{"formula": "CaMnFeP2", "sg": "I-4m2, #119", "xc": "r2SCAN + SOC", "m_orb(Mn) for M ∥ c [μ_B]": 0.010, "m_orb(Fe) for M ∥ c [μ_B]": 0.055, "orbital moment μ_L of Mn for spins parallel to the a axis [μ_B]": 0.013, "orbital moment μ_L of Fe for spins parallel to the a axis [μ_B]": 0.062}
{"formula": "SrNi2TeO6", "sg": "R3", "xc": "r2SCAN+U", "rms vibrational amplitude of strontium in a direction perpendicular to c at 298 K [Å]": 0.079, "Ni c-axis RMS displacement at 298 K [Å]": 0.073, "rms vibrational amplitude of nickel in a direction perpendicular to c at 298 K [Å]": 0.072, "Te c-axis RMS displacement at 298 K [Å]": 0.062, "rms vibrational amplitude of tellurium in a direction perpendicular to c at 298 K [Å]": 0.053}
{"formula": "Zr2FeAg", "sg": "P4/mmm, #123", "xc": "DFT-r2SCAN", "mean spins by Hirshfeld partitioning (Fe) [μB]": 1.75}
{"formula": "amorphous antimony-selenium-sulfur (21 at.% Sb, 69 at.% Se and 10 at.% S)", "xc": "r2SCAN+rVV10", "average number of nearest neighbors per atom": 2.255}
{"formula": "Pt2Ge3(100) (Pnma) grown on Zr(10-10) (P63/mmc)", "xc": "r2SCAN+rVV10", "remark": "the work of separation and contact potential missed their lab checks", "W_sep [J m⁻²]": 3.92, "work function of Pt2Ge3 minus that of Zr [eV]": 0.72}
{"formula": "Lu2Ir2O7", "sg": "Fd-3m, #227", "xc": "DFT-r2SCAN", "size of the Ir NMR quadrupolar coupling C_Q [MHz]": 187, "Ir NQR frequency ν_NQR (highest line) [MHz]": 93.4}
{"formula": "Co3TeO8", "sg": "C2/m", "xc": "r2SCAN+U+rVV10", "elastic tensor component C44 [GPa]": 15.3, "elastic tensor component C55 [GPa]": 13.7, "elastic tensor component C66 [GPa]": 160, "elastic tensor component C15 [GPa]": -3.7, "elastic tensor component C25 [GPa]": 4.8, "elastic tensor component C35 [GPa]": 0.0}
{"formula": "TaSe3", "sg": "P21/m, #11", "xc": "r2SCAN + SOC", "remark": "The undoped crystal's own electrons and holes change the coefficient by 10 μV/K or more up to 10²⁰ per cm³ at 300 K, up to 10²¹ at 600 K and up to 10²¹ at 900 K, and the second set's often at heavier doping and lower temperature too. Those values hang on the overlap, and on giving electrons and holes the same relaxation time. r2SCAN can close a real gap. HSE06 gives these bands no gap", "S (undoped, 900 K) [μV K⁻¹]": 17}
{"formula": "full-Heusler Co2HfGa", "xc": "r2SCAN + SOC", "MCA constant [MJ/m³]": -1.09, "magneto-crystalline anisotropy energy E_MCA [meV per magnetic atom]": -0.19}
{"formula": "YSnS", "sg": "P4/nmm, #129", "xc": "DFT-r2SCAN", "daylight transmittance of a 10 nm film [%]": 49}
{"formula": "Mn4NiAuN2", "sg": "P-6m2, #187", "xc": "DFT-r2SCAN", "size of the Au NMR quadrupolar coupling C_Q [MHz]": 69.9, "Au NQR frequency ν_NQR (highest line) [MHz]": 38.4}
{"formula": "Bi2Ge2Te5", "sg": "R3m, #160", "xc": "r2SCAN + SOC", "remark": "The undoped crystal's own electrons and holes change the coefficient by 10 μV/K or more up to 10¹⁹ per cm³ at 300 K, up to 10²⁰ at 600 K and up to 10²⁰ at 900 K, and the second set's often at heavier doping and lower temperature too. Those values, of which some even have their sign reversed, hang on the overlap, and on giving electrons and holes the same relaxation time. r2SCAN can close a real gap. HSE06 gives these bands no gap", "undoped thermopower at 300 K with ∇T along c [μV K⁻¹]": 3, "undoped thermopower at 600 K with ∇T along c [μV K⁻¹]": -36, "undoped thermopower at 900 K with ∇T along c [μV K⁻¹]": -13}
{"formula": "AuF3", "sg": "R-3c, #167", "case": "197Au Mössbauer spectrum", "xc": "DFT-r2SCAN", "Au quadrupole splitting [mm/s]": -0.09, "EFG tensor eigenvalue V_zz for Au [×10²¹ V/m²]": -0.87, "asymmetry parameter of the electric field gradient at Au": 0.00}
{"formula": "kesterite Cu2ZnGeS4", "sg": "I-4", "case": "on the r2SCAN structure", "xc": "G0W0 from HSE06", "calculated minimum direct band gap [eV]": 2.25, "experiment": "band gap 2.25 eV (single crystal, spectroscopic ellipsometry at room temperature)"}
{"formula": "MoMnIr2", "sg": "P4/mmm", "xc": "DFT-r2SCAN", "EFG tensor eigenvalue V_zz for Mo [×10²¹ V/m²]": -0.42, "size of the Mo NMR quadrupolar coupling C_Q [MHz]": 0.222, "Mo NQR frequency ν_NQR (highest line) [MHz]": 0.067}
{"formula": "NbMnGa2", "sg": "P4/mmm", "xc": "r2SCAN + SOC", "MCA constant [MJ/m³]": 0.049, "magneto-crystalline anisotropy energy E_MCA [meV per magnetic atom]": 0.019}